Simulation summary

Measurements on undoped LiTaO3 (R3c) find a band gap of 4.5 eV (UV absorption edge). When a substitutional Ga impurity at the Li site (Ga_Li) in LiNbO3-type lithium tantalate (substitution level 1/8) is calculated with DFT-HSE06 (remark: doubtful: the moment doesn't fit the electron count, so bands are partly filled on this k-mesh), the calculated widest gap near the Fermi level is 5.010 eV, the calculated gap between filled and empty levels is 0.000 eV, the net spin moment of the cell is 0.750 μB and the largest spin moment on one atom is 0.118 μB.
When undoped Cu2ZnSiS4 (orthorhombic wurtz-stannite, Pmn21) is measured, the optical gap is 3.25 eV (optical band edge). We ran DD-PBE0 on Fe substituting for Cu in Cu2ZnSiS4 [Pmn21] (1 in 8) and found that its calculated widest gap near the Fermi level is 1.617 eV, its calculated gap between filled and empty levels is 1.617 eV, its net spin moment of the cell is 3 μB and its largest spin moment on one atom is 2.640 μB.
We ran DD-r2SCANH on a substitutional Pb impurity at the Al site (Pb_Al) in tetracalcium trialuminate [I4̄3m, no. 217] (substitution level 1/12) (remark: doubtful) and found that its calculated widest gap near the Fermi level is 3.374 eV.
When Ni substituting for Li in Li2Ba2ZrS5 [C2/m] (1 in 6) is calculated with DD-r2SCANH, the calculated widest gap near the Fermi level is 1.624 eV, the calculated gap between filled and empty levels is 1.624 eV, the net spin moment of the cell is 1 μB and the largest spin moment on one atom is 0.993 μB.
Experimentally, undoped Sc2S3 (Fddd) has a band gap of 2.8 eV. When a substitutional Ni impurity at the Sc site (Ni_Sc) (site 2 of 2) in scandium sesquisulfide [Fddd, no. 70] (substitution level 1/16) is calculated with B1WC (remark: doubtful), the calculated widest gap near the Fermi level is 0.731 eV.
We ran DFT-HSE06 on a substitutional Se impurity at the P site (Se_P) (site 2 of 3) in In₃Ga₄P₃As₄ [Cm, no. 8] (substitution level 1/9) (remark: doubtful) and found that its calculated widest gap near the Fermi level is 0.369 eV.
We ran DFT-r2SCAN on a substitutional I impurity at the Cl site (I_Cl) in K₃YCl₆ [R3̄, no. 148] (substitution level 1/18) and found that its calculated widest gap near the Fermi level is 5.066 eV and its calculated gap between filled and empty levels is 5.066 eV.
In the lab, undoped MgO (Fm-3m) shows a band gap of 7.7 eV (approximate). We ran optB86b-vdW+SOC on Ga substituting for Mg in MgO [Fm-3m] (1 in 16) (remark: doubtful: the moment doesn't fit the electron count, so bands are partly filled on this k-mesh) and found that its calculated widest gap near the Fermi level is 3.422 eV and its calculated gap between filled and empty levels is 0.000 eV.
When a substitutional Sb impurity at the Se site (Sb_Se) in Mg₂SeTe [P4/mmm, no. 123] (doped with 6.25% antimony) is calculated with DFT-HSE06, the calculated widest gap near the Fermi level is 0.673 eV, the calculated gap between filled and empty levels is 0.673 eV, the net spin moment of the cell is 1 μB and the largest spin moment on one atom is 0.408 μB.
When a substitutional Se impurity at the Te site (Se_Te) (3-fold site) in KHTe [P1, no. 1] (doped with 16.7% selenium) is calculated with HISS, the calculated widest gap near the Fermi level is 1.372 eV and the calculated gap between filled and empty levels is 1.372 eV.
When a neutral Cs interstitial in Cs2SeS2 [Cmc21] (40-atom cell) is calculated with DFT-HSE06, the calculated widest gap near the Fermi level is 1.953 eV and the calculated gap between filled and empty levels is 0.000 eV.
When LaAuS₂ [Pnnm, no. 58] is calculated with HLE16, the calculated widest gap near the Fermi level is 1.022 eV and the calculated gap between filled and empty levels is 1.022 eV.
Measurements on undoped Sc2Se3 (Fddd) find a band gap of 2.13 eV. When a substitutional As impurity at the Se site (As_Se) (6-fold site) in scandium(III) selenide [R3̄m, no. 166] (substitution level 1/21) is calculated with HSE06+D3(BJ), the calculated widest gap near the Fermi level is 1.672 eV and the calculated gap between filled and empty levels is 0.000 eV.
Experimentally, undoped SnS2 (4-layer polytype, P63mc) has a band gap of 2.22 eV (optical absorption). When Se substituting for Sn in 4H-SnS2 [P63mc] (12.5% Se) is calculated with DD-RSH-CAM, the calculated widest gap near the Fermi level is 2.099 eV and the calculated gap between filled and empty levels is 2.099 eV.
When the neutral Ta vacancy (V_Ta) in scandium tantalate [P2/m, no. 10] (periodic cell with 24 atoms) is calculated with RS-DDH (remark: doubtful: the cell, or its vacuum, may be too small for this result), the calculated widest gap near the Fermi level is 3.355 eV, the calculated gap between filled and empty levels is 3.355 eV, the net spin moment of the cell is 3 μB and the largest spin moment on one atom is 0.813 μB.
We ran DFT-r2SCAN on a substitutional Al impurity at the Ga site (Al_Ga) (next to 4 P) in In₅Ga₂P₆As [R3m, no. 160] (substitution level 1/6) and found that its calculated widest gap near the Fermi level is 0.611 eV and its calculated gap between filled and empty levels is 0.611 eV.
When Na2LiIrCl6 [R3] is calculated with DFT-HSE06, the calculated widest gap near the Fermi level is 3.869 eV and the calculated gap between filled and empty levels is 3.869 eV.
When a substitutional Ti impurity at the Y site (Ti_Y) in YCu₂BiO₂Se₂ [P4mm, no. 99] (substitution level 1/4) is calculated with DFT-r2SCAN, the calculated widest gap near the Fermi level is 0.516 eV and the calculated gap between filled and empty levels is 0.516 eV.
We ran DFT-HSE06 on ZnAl2O4 spinel [Fd-3m] and found that its calculated widest gap near the Fermi level is 5.983 eV and its calculated gap between filled and empty levels is 5.983 eV.
When neutral As on the In site (As_In) in InAl₅As₆ [C2, no. 5] (periodic cell with 48 atoms) is calculated with DFT (LDA), the calculated widest gap near the Fermi level is 0.583 eV and the calculated gap between filled and empty levels is 0.583 eV.
We ran DFT-PBEsol on a substitutional Cd impurity at the Zn site (Cd_Zn) in LiZn₂GaS₄ [I4̄2m, no. 121] (substitution level 1/8) and found that its calculated widest gap near the Fermi level is 2.408 eV and its calculated gap between filled and empty levels is 2.408 eV.
We ran SCAN0 on a neutral interstitial O atom (Oᵢ) in SrPbSe₂ [R3̄m, no. 166] (periodic cell with 28 atoms) and found that its calculated widest gap near the Fermi level is 2.901 eV and its calculated gap between filled and empty levels is 2.901 eV.
Experiment gives undoped In2S3 (β, I41/amd) a band gap of 2.0 eV. When a substitutional Bi impurity at the In site (Bi_In) in corundum-type indium(III) sulfide (substitution level 1/16) is calculated with evGW0@r2SCAN, the calculated widest gap near the Fermi level is 1.398 eV and the calculated gap between filled and empty levels is 1.398 eV.
When neutral Ga on the Hf site (Ga_Hf) in RbGaHf₂O₆ [P4/mmm, no. 123] (periodic cell with 30 atoms) is calculated with HSEsol, the calculated widest gap near the Fermi level is 2.302 eV, the calculated gap between filled and empty levels is 0.319 eV, the net spin moment of the cell is 1 μB and the largest spin moment on one atom is 0.358 μB.
Measurements on In0.20Ga0.80N (alloy, P63mc) find a band gap of 2.4 eV (film, 298 K, n-type, corrected for Fermi energy using interpolated electron mass, resonant Raman scattering). When InGa₄N₅ [Imm2, no. 44] is calculated with DD-RSH-CAM, the calculated widest gap near the Fermi level is 2.539 eV and the calculated gap between filled and empty levels is 2.539 eV.
We ran HISS on neutral Mn on the Cr site (Mn_Cr) in Mn₂Cr₃AlSe₈ [R3̄m, no. 166] (periodic cell with 28 atoms) and found that its calculated widest gap near the Fermi level is 0.683 eV, its calculated gap between filled and empty levels is 0.019 eV, its net spin moment of the cell is 39 μB and its largest spin moment on one atom is 4.527 μB.
When GaAl₃Sb₄ [Pmm2, no. 25] is calculated with DD-r2SCANH, the calculated widest gap near the Fermi level is 1.419 eV and the calculated gap between filled and empty levels is 1.419 eV.
Experiment gives CuGaO2 (phase not stated) an optical gap of 3.6 eV (direct absorption edge, at F and L points). When 2H delafossite copper gallium oxide is calculated with DFT-HSE06, the calculated widest gap near the Fermi level is 2.443 eV and the calculated gap between filled and empty levels is 2.443 eV.
In the lab, undoped BiTaO4 (P-1) shows a band gap of 2.77 eV (powder, UV-visible diffuse reflectance). We ran HSE12s on a substitutional As impurity at the Ta site (As_Ta) (site 2 of 2) in bismuth tantalate [P1̄, no. 2] (doped with 12.5% arsenic) and found that its calculated widest gap near the Fermi level is 4.467 eV and its calculated gap between filled and empty levels is 4.467 eV.
We ran r2SCANh on Be substituting for Mg in Mg2CdS2Se [Cmc21] (1 in 12) and found that its calculated widest gap near the Fermi level is 3.502 eV and its calculated gap between filled and empty levels is 3.502 eV.
When In substituting for Cd (site 4 of 4) in CdZnO2 [Cm] (1 in 8) is calculated with DFT-HSE06, the calculated widest gap near the Fermi level is 1.116 eV and the calculated gap between filled and empty levels is 0.000 eV.
When Ga₄Al₃As₇ [P1, no. 1] is calculated with SOGGA11, the calculated widest gap near the Fermi level is 0.931 eV and the calculated gap between filled and empty levels is 0.931 eV.